{"formula": "LaYTe3", "sg": "P3m1", "xc": "HSE06@PBE", "calculated direct band gap [eV]": 1.673}
{"formula": "zinc germanium nitride", "sg": "P21/c", "xc": "DFT (LDA)", "electron effective mass m* [m_0]": 0.22}
{"formula": "Ag5FCl4", "sg": "I4/mmm", "case": "+1% biaxial strain parallel to (100)", "xc": "DFT-PBEsol", "V/N [Å³ per atom]": 21}
{"formula": "MnIr", "sg": "P4/mmm", "case": "+2.4% biaxial strain parallel to (001)", "xc": "SevenNet-l3i5 (machine-learned potential)", "total energy per atom referenced to zero strain [meV per atom]": 12.98, "direction-averaged in-plane stress σip (positive for tension) [GPa]": 5.163}
{"formula": "strontium peroxide", "sg": "Fm-3m", "case": "4 GPa", "xc": "DFT-HSE06", "calculated band gap Eg [eV]": 0.0}
{"formula": "tantalum trialuminide", "sg": "Cmmm", "xc": "optB88-vdW", "electronic density of states near the Fermi level (within about 0.2 eV) [states/eV per atom]": 0.501, "avg. Fermi velocity vF [10⁵ m/s]": 5.458}
{"formula": "WV3SeTe7", "sg": "Pm", "case": "+1% biaxial strain in the (001) plane", "xc": "DFT (LDA)", "electronic density of states near the Fermi level (within about 0.4 eV) [states/eV per atom]": 0.693}
{"formula": "Al4GaInN6", "sg": "Cm", "xc": "DFT-PBEsol", "formation enthalpy [eV atom⁻¹]": -1.1}
{"formula": "TiHfO4", "sg": "Cmmm", "case": "on the lattice of SnHfO4", "xc": "DFT-PBEsol", "frequency of the lowest Γ-point optical mode (negative values denote imaginary frequencies) [1/cm]": -275.9, "one-third of the trace of the high-frequency dielectric tensor": 6.393, "orientationally averaged refractive index in the long-wavelength limit": 2.528, "measured": "TiHfO4 (orthorhombic, Pbcn): refractive index 2.08 (film, at 550 nm, as deposited, XPS Hf:Ti 0.48:0.52)"}
{"formula": "ordered TiSi0.5Ge0.5", "sg": "C2/m", "xc": "DFT-r2SCAN", "electronic density of states near the Fermi level (within about 0.2 eV) [states/eV per atom]": 0.537, "avg. Fermi velocity vF [10⁵ m/s]": 3.813}
{"formula": "Sc2GaN3", "sg": "I4/mmm", "xc": "PET-MAD-S 1.6 (machine-learned potential)", "formation enthalpy [eV atom⁻¹]": -1.5}
{"formula": "HfGeO4", "sg": "Cmmm", "case": "on the lattice of HfSiO4", "xc": "DFT (LDA)", "electron effective mass m* [m_0]": 0.40}
{"formula": "α-manganese monosulfide", "sg": "Fm-3m", "xc": "revPBE", "remark": "not the ground state", "magnetization M [Bohr magnetons per atom]": 2.3}
{"formula": "ordered In0.5Al0.5P", "sg": "P-4m2", "case": "+0.5% biaxial strain parallel to (001)", "xc": "DFT-PBE", "unit-cell parameter a [angstrom]": 4.064, "length of lattice vector c [angstrom]": 5.701, "density [g/cm^3]": 3.593, "mean nearest-neighbour (NN) spacing [angstrom]": 2.446, "minimum first-shell coordination distance d_min of P [angstrom]": 2.408, "distance from P to its farthest first-shell neighbor [angstrom]": 2.560}
{"formula": "wurtzite CdS", "sg": "P63mc", "xc": "DFT-PBEsol", "frequency of the lowest Γ-point optical mode (negative values denote imaginary frequencies) [1/cm]": 43.60}
{"formula": "NaScZr2O6", "sg": "I-42m", "xc": "MACE-MPA-0 (machine-learned potential)", "V/N [Å³ per atom]": 13}
{"formula": "magnesium tin nitride", "sg": "P-6m2", "xc": "DFT-PBEsol", "remark": "doubtful", "electronic density of states near the Fermi level (within about 0.2 eV) [states/eV per atom]": 0.036}
{"formula": "beta-nickel monoaluminide", "case": "-1.5% biaxial strain parallel to (001)", "xc": "DFT-PBEsol", "V/N [Å³ per atom]": 12, "measured": "unstrained NiAl (Pm-3m): volume 11.96 Å³/atom (diffraction)"}
{"formula": "GaInNSb", "sg": "Pm", "xc": "PET-OMat-S (machine-learned potential)", "frequency of the lowest Γ-point optical mode (negative values denote imaginary frequencies) [1/cm]": 31.90}
{"formula": "SrTiO3", "sg": "R3m", "xc": "GLLB-SC", "calculated direct band gap [eV]": 4.421, "measured": "SrTiO3 (Pm-3m): smallest direct gap 3.74 eV (photoelectrolysis quantum efficiency)"}
{"formula": "InAl5Ag6O12", "sg": "P-31m", "xc": "DFT-PBEsol", "unit-cell parameter a [angstrom]": 5.104, "length of lattice vector c [angstrom]": 12.24, "density [g/cm^3]": 6.549, "mean nearest-neighbour (NN) spacing [angstrom]": 1.976}
{"formula": "CoRuPt2Ni4", "sg": "Pmmm", "xc": "SevenNet-l3i5 (machine-learned potential)", "V/N [Å³ per atom]": 13}
{"formula": "ZrSiC2", "sg": "P3m1", "case": "+1% biaxial strain parallel to (0001)", "xc": "DFT (LDA)", "V/N [Å³ per atom]": 13}
{"formula": "Ga2Al2Ni7", "sg": "P-6m2", "xc": "PET-OMat-S (machine-learned potential)", "isotropic shear modulus μ (Hill approximation) [GPa]": 52.29, "Young's modulus (Voigt–Reuss–Hill average) [GPa]": 140.8, "elastic constant C11 [GPa]": 256.7, "elastic constant C12 [GPa]": 146.9, "elastic constant C13 [GPa]": 71.10, "elastic constant C33 [GPa]": 284.7}